DFT results

In the lab, EuMg2Bi2 (P-3m1) shows a volume of 30.90 Å³/atom (173 K, diffraction). Within SevenNet-l3i5 (machine-learned potential), EuMg2Bi2 [P-3m1] is found to have a volume per atom of 31.9 Å³/atom.

monoclinic ordered PbS0.5Se0.25Te0.25 [P2/m, no. 10] (-1.5% equibiaxial strain in (001)) was studied in DFT (PBE) (remark: doubtful: the gap is so narrow that the bands may be crossed or inverted), where its calculated direct band gap equals 0.218 eV.

Within HSE06@PBE, tetragonal InAlCdTe4 [I-4, no. 82] (P = 2 GPa) is found to have a calculated band-gap energy of 1.66 eV.

HfSn2PtSe8 [C2/m] was studied in DFT (r2SCAN) (remark: doubtful), where its CBM effective mass equals 0.31 m0.

Within DFT-LDA, ScIn3O6 [R3] (-1% uniaxial strain along [11-20]) is found to have a volume per atom of 12.1 Å³/atom.

tetragonal ordered Sc0.75Ga0.25N [P4/mmm, no. 123] was studied in PET-OMat-S (machine-learned potential), where its volume per atom equals 11.2 Å³/atom.

C15 NbCr2 [Fd-3m] (-1% biaxial strain in the (111) plane) was studied in DFT (PBEsol), where its DOS near E_F (about ±0.2 eV) equals 1.069 states/eV per atom, its strain energy per atom equals 2.792 meV/atom and its ⟨σ_∥⟩ (tension positive) equals -3.453 GPa.

fcc elemental ruthenium was studied in MS2, where its DOS near E_F (about ±0.2 eV) equals 1.013 states/eV per atom and its mean Fermi velocity ⟨v_F⟩ equals 7.103 10⁵ m/s.

rhombohedral AlGaO3 [R32, no. 155] was studied in SevenNet-l3i5+D3(BJ) (machine-learned potential), where its volume per atom equals 9.2 Å³/atom.

Within hybrid DFT (HSE06), a freestanding sheet of VSSe is found to have a valence band maximum below the vacuum level of 6.44 eV.

Within DFT (PBEsol), tetragonal ordered Ba0.5Ca0.5ZrO3 [P4/mmm, no. 123] (relaxed from P4/mmm polymorph 1) is found to have a formation energy of -3.31 eV atom⁻¹.

tetragonal ordered Cd0.5Zn0.5S [P-4m2, no. 115] (+0.5% equibiaxial strain in (110)) was studied in PBE+D3, where its calculated band-gap energy equals 1.43 eV.